Calculations on C<sub>8</sub>H<sub>2</sub>O<sub>4</sub>Br<sub>4</sub> (C2/m, No. 12) with HSE yield a calculated minimum direct energy gap of 4.54 eV and a calculated SOC-corrected band gap of 4.39 eV.
Calculations on BaCuZn<sub>2</sub> (R-3m, No. 166) with r²SCAN yield a real part ε<sub>1</sub> of the complex permittivity for 633 nm light of -12 and an ε<sub>2</sub> at 633 nm of 9.1.
With r²SCAN, we obtain for La<sub>3</sub>MgCo<sub>8</sub> (R3m, No. 160) an average partial charge on lanthanum by Bader partitioning of 1.07 e, an average partial charge on magnesium by Bader partitioning of 1.52 e and an average partial charge on cobalt by Bader partitioning of -0.59 e.
With r²SCAN, we obtain for Mn<sub>3</sub>Si (trimanganese silicide) (I4/mmm, No. 139) a Mn 3d electron count per atom (filled states) of 5.8, an E<sub>F</sub>-referenced center of mass of the occupied Mn 3d partial DOS of -2.69 eV, a Si 3p electron count per atom (filled states) of 3.3 and an E<sub>F</sub>-referenced center of mass of the occupied Si 3p partial DOS of -4.37 eV.
Calculations on AmOF (R-3m, No. 166) with r²SCAN yield an energy above the hull (EAH) of 0.0 meV per atom, an E<sub>coh</sub> per atom of 5.67 eV atom⁻¹, a calculated density of 10.46 g/cc and an E<sub>form</sub> (SOC) of -3.709 eV atom⁻¹.
Calculations on NH<sub>4</sub>V(NH<sub>3</sub>)O(PO<sub>4</sub>) (P2<sub>1</sub>, No. 4) with HSE yield a calculated minimum direct energy gap of 4.24 eV.
Calculations on CsBi3Se5 (Pnma) with r2SCAN+rVV10 yield an effective mass of holes in the b direction of 1.4 m_e, a hole effective mass along the c axis of 1.9 m_e and an effective hole mass parallel to a of 5.2 m_e.
With r2SCAN+rVV10, we obtain for MoS2 (P63/mmc) an electron density-of-states effective mass of 3.4 m_e, an effective density of states in the conduction band at 300 K of 1.6e+20 cm⁻³, an energy offset of the second conduction band from the first of 0.00 eV, a hole mass of 1.0 m_e, a hole DOS effective mass of 1.0 m_e and a valence band effective density of states N<sub>v</sub> at 300 K of 2.6e+19 cm⁻³. Experimentally, MoS2 (P63/mmc) has a hole mass of 0.8 m_e (2H, in the basal plane, 20 K, ARPES).
With r²SCAN, we obtain for NiPd<sub>14</sub>In (Amm2, No. 38) a nearest-neighbour Ni–Pd distance of 2.71 Å, a smallest palladium–palladium separation d<sub>min</sub> of 2.73 Å and a nearest-neighbour Pd–In distance of 2.74 Å.
Calculations on Co<sub>2</sub>Ni<sub>8</sub>Rh (C2/m, No. 12) with r²SCAN yield a local magnetic moment on Co of 2.03 Bohr magnetons and a local magnetic moment on Rh of 0.75 Bohr magnetons.
With HSE, we obtain for CrCmO<sub>4</sub> (I4<sub>1</sub>22, No. 98) a calculated energy gap of 1.96 eV.
Calculations on Li<sub>3</sub>Co<sub>3</sub>CrO<sub>8</sub> (C2/m, No. 12) with HSE yield a calculated minimum direct energy gap of 1.82 eV.